DFT results

LaCuSe2 (R-3m, #166) by PET-MAD-S 1.6 (machine-learned potential) => volume per atom 33.7 Å3/atom; vs experiment: LaCuSe2 (P21/c): volume = 23.06 Å³/atom (diffraction)
HfZrSi2As2 (P4mm, #99), fixed HfZrGe2As2 cell by HSE06 (remark: doubtful) => density of states within about 0.2 eV of the Fermi energy 0.265 states/eV per atom
BaCaF2 (R-3m, #166), uniaxially strained by +0.8% along [11-20] by PBEsol => strain energy 0.228 meV atom⁻¹, uniaxial stress (tension positive) 0.350 GPa
Sr2Ag2MgO2Se2 (I4/mmm) by PBEsol => incompressibility 74 GPa
RbAgMgCl4 (I4mm, #107) by HSE06 (remark: doubtful: it includes the strain energy of another functional's geometry) => heat of formation -1.54 eV per atom
GaBN2 (Cm, #8) by PBEsol => arithmetic mean of the Voigt and Reuss shear moduli 162.4 GPa, Young's modulus (Voigt–Reuss–Hill average) 402.5 GPa, max. Γ phonon freq. (computed cell) 1013 cm⁻¹, mixing energy relative to GaN and BN in the P63mc structure 342.8 meV atom⁻¹, Hill-averaged Poisson ratio 0.239, empirical Vickers hardness estimate 24.52 GPa
CoB (cobalt monoboride) (Pnma, #62), (010) plane strained biaxially by +3% by MACE-MPA-0 (machine-learned potential) => strain energy 12.80 meV atom⁻¹, mean biaxial stress (tension positive) 8.194 GPa
SnSi3 (R-3m), -3% biaxial strain in the (0001) plane by CHGNet 0.3.0 (machine-learned potential) (remark: without LO-TO splitting) => highest optical phonon frequency at Γ 345 cm⁻¹
CaPbF6 (calcium hexafluoroplumbate) (R-3, #148) by PBEsol+D3(BJ) => ε_∞ (isotropic average) 2.952, long-wavelength refractive index n_∞ averaged over polarisation directions 1.718, refractive index difference n_e − n_o 0.106
Zr3NiO (Cmcm, #63), (010) plane strained biaxially by +1.5% by r²SCAN => largest O–ligand distance in the first coordination shell 2.343 Å, ε_zz (z normal to the (010) plane) -1.201 %
Ga3AlBSb5 (R3m, #160) by vdW-DF3-opt1 => density of states within about 0.2 eV of the Fermi energy 0.035 states/eV per atom
layered antiperovskite Li7O2Br3 (I4/mmm) by PBEsol => volume per atom 13.7 Å3/atom; vs experiment: volume = 14.66 Å³/atom (diffraction)
YScInN3 (I4mm, #107), (001) plane strained biaxially by -0.8% by DSH => calculated E_g (direct) 1.893 eV
NaAgF4 (I4/mcm, #140) by MS0 => heat of formation -1.78 eV per atom
La2Y2PSbBi2 (P2/m), -1.2% biaxial strain in the (100) plane by r²SCAN => density of states within about 0.2 eV of the Fermi energy 0.115 states/eV per atom, strain energy 2.926 meV atom⁻¹, mean biaxial stress (tension positive) -1.242 GPa
CaLu2SnO6 (R3, #146) by DD-r2SCANH => calculated E_gap 6.34 eV
Mo2GaC MAX phase, +2% biaxial strain parallel to (0001), zero out-of-plane strain by HSE06 => density of states within about 0.2 eV of the Fermi energy 0.459 states/eV per atom, strain energy 13.11 meV atom⁻¹, mean biaxial stress (tension positive) 7.769 GPa
PbZrO3 (PZO) (P21/m, #11), P = 16 GPa by DD-RSH-CAM => calculated E_gap 4.15 eV
AgLaPt (P4/nmm, #129) by r²SCAN => heat of formation -0.86 eV per atom
CdSiN2 (I-42d) by LDA => lowest zone-center optical phonon frequency (negative if imaginary) 127.7 cm⁻¹, ε_∞ (isotropic average) 5.715, long-wavelength refractive index n_∞ averaged over polarisation directions 2.390, refractive index difference n_e − n_o -0.073
MgInAlTe4 (I-4), +2% uniaxial strain along [100], other dimensions held by TASK => calculated E_g (direct) 2.662 eV
TePCl (P3m1, #156) by PET-MAD-S 1.6+D3(BJ) (machine-learned potential) => max. Γ phonon freq. (computed cell) 344.9 cm⁻¹
TiCu2Al (P63/mmc, #194) by SevenNet-0 (machine-learned potential) (remark: without LO-TO splitting) => highest optical phonon frequency at Γ 321 cm⁻¹
PtNi2Ga3 (P4/mmm, #123) by r²SCAN => heat of formation -0.39 eV per atom